DFT results

compound	space group	system	functional	remark	result	experiment
GaAlPAs	No. 25	-1.6% uniaxial strain along [010]	rSCAN	-	calculated band gap 1.46 eV	-
grattarolaite (Fe3PO7)	-	-	PET-OMat-S (machine-learned potential)	not the ground state	volume 12.1 Å³/atom	volume = 11.54 Å³/atom (diffraction)
W4CrN5	No. 87	at 3 GPa	DFT-r2SCAN	-	calculated band gap 0.00 eV	-
CuAlCl4 (copper(I) tetrachloroaluminate)	No. 10	+1.2% uniaxial strain along [100]	PET-OMat-S+D3(BJ) (machine-learned potential)	-	volume 20.8 Å³/atom	unstrained CuAlCl4 (Pna21): volume = 25.06 Å³/atom (293 K, diffraction)